When Sc2GaN3 in #164 is calculated with PET-OMat-S (machine-learned potential), the average volume per atom is 11.0 Å^3/atom.
When CdSnNAs in #160 is calculated with PBEsol, the average volume per atom is 21.0 Å^3/atom.
We ran MACE-MPA-0+D3(BJ) (machine-learned potential) on layered Li2MnO3 in C2/m (at 3 GPa) and found that its average volume per atom is 8.3 Å^3/atom. Measurements on Li2MnO3 (C2/m) at ambient pressure find a volume of 8.24 Å³/atom (diffraction).
When Bi4S3Te3 in #71 (at 2 GPa) is calculated with PBE+D3(BJ), the average volume per atom is 27.2 Å^3/atom.